Computed values

DFT (r2SCAN) run on Hg, (001) film, about 8 Å thick, with Li for the outermost Hg finished: WF = 3.09 eV
DFT (PBEsol) run on cobalt monoaluminide in P-6m2, (11-20)-oriented surface, d_slab = 8.1 Å finished: WF = 4.19 eV
DFT (PBE) run on TaWC in P3m1, (11-20) surface, 6.1 Å film finished: WF = 3.98 eV
DFT (PBE) run on Hf2MnCo in P4/mmm, (110)-oriented surface, d_slab = 4.4 Å (remark: doubtful) finished: WF = 3.93 eV
DFT (r2SCAN) run on TaWGe2Si2 in Amm2, (010) surface, 7.0 Å film finished: WF = 4.28 eV
DFT (PBE) run on silicon ditelluride, indium dopant on a silicon site (InSi) in a sheet, doped with 14.3% indium finished: WF = 4.85 eV
DFT (PBEsol) run on ScZrCu2 in P4/mmm, (110)-oriented surface, d_slab = 4.5 Å finished: WF = 3.60 eV
DFT (PBEsol) run on copper monoxide in P42/mmc, (101)-oriented surface, d_slab = 10.1 Å finished: WF = 5.47 eV [observed: CuO (C2/c): work function 5.34 eV (photoemission)]
DFT (r2SCAN) run on ScGa3C3 in P-6m2, (11-20)-oriented surface, d_slab = 3.4 Å finished: WF = 3.87 eV
DFT (PBEsol) run on Rb2SbCl6, (111) film, about 12 Å thick, with K for the outermost Rb finished: WF = 5.42 eV
DFT (PBE) run on CSi3 in P3m1, (11-20) surface, 5.0 Å film finished: WF = 5.03 eV
DFT (PBEsol) run on CoCuAl2 in Pmn21, (100)-oriented surface, d_slab = 4.1 Å finished: WF = 4.62 eV
DFT (r2SCAN) run on L10 MnGa, (110)-oriented surface, d_slab = 7.7 Å (remark: doubtful) finished: WF = 4.58 eV
DFT (PBEsol) run on L12 LaSn3 in Pm-3m, (111) surface, 10.9 Å film finished: WF = 3.66 eV
DFT (PBEsol) run on PtPdGeSi in P21/m, (010)-oriented surface, d_slab = 7.2 Å finished: WF = 4.76 eV
DFT (PBE) run on CrFeTe2 in P-3m1, (10-10)-oriented surface, d_slab = 13.9 Å finished: WF = 4.36 eV
DFT (PBEsol) run on AgPb in Pm-3m, (110)-oriented surface, d_slab = 15.5 Å finished: WF = 4.10 eV
DFT (PBEsol) run on Pt2CuAl6 in P-3m1, (10-10)-oriented surface, d_slab = 10.8 Å finished: WF = 4.36 eV
DFT (PBE) run on TiW in Cmmm, (100)-oriented surface, d_slab = 11.0 Å finished: WF = 3.70 eV
DFT (PBE) run on Ti2PBr in P-6m2, (11-20)-oriented surface, d_slab = 10.0 Å finished: WF = 3.86 eV
DFT (r2SCAN) run on In2GaTe2Se in P3m1, (11-20)-oriented surface, d_slab = 6.3 Å finished: WF = 4.63 eV
DFT (PBEsol) run on Ta2NbP3 in Amm2, (010) surface, 6.6 Å film (remark: doubtful: the cells may differ in a second way, such as a distortion that only some of them made, so their differences needn't come from the stated change) finished: WF = 4.40 eV
DFT (PBE) run on Ni3In2Bi2 in C2/m, (001)-oriented surface, d_slab = 10.4 Å finished: WF = 4.17 eV
DFT (r2SCAN) run on AgCuSn in I4/mmm, (001)-oriented surface, d_slab = 18.9 Å finished: WF = 4.44 eV
DFT (PBE) run on RuNiGe2 in P21, (001)-oriented surface, d_slab = 14.2 Å finished: WF = 4.45 eV
DFT (PBE) run on Rh in Fm-3m, (111) surface, 19.7 Å film finished: WF = 5.15 eV [observed: work function 5.4 eV (fcc, (111) face)]
DFT (PBEsol) run on WReS4 in Cm, 2D sheet, thickness of 2 layers finished: WF = 4.22 eV
PBE+D3(BJ) run on Ta3VSe8 in C2/m, 2D sheet, 1 ML finished: WF = 4.80 eV
DFT (r2SCAN) run on Ge3Si3P4As2, sulfur dopant on an arsenic site (SAs) (next to 2 Ge and 1 Si) in a sheet, doped with 25% sulfur (remark: doubtful) finished: WF = 3.78 eV
DFT (PBE) run on ZrNiSi2 in Pmn21, (010)-oriented surface, d_slab = 17.2 Å finished: WF = 3.30 eV
DFT (PBEsol) run on ScZrGa2 in Pmmm, (110)-oriented surface, d_slab = 9.6 Å finished: WF = 4.02 eV
DFT (PBEsol) run on ReCoP in Pnma, (010)-oriented surface, d_slab = 3.8 Å finished: WF = 4.50 eV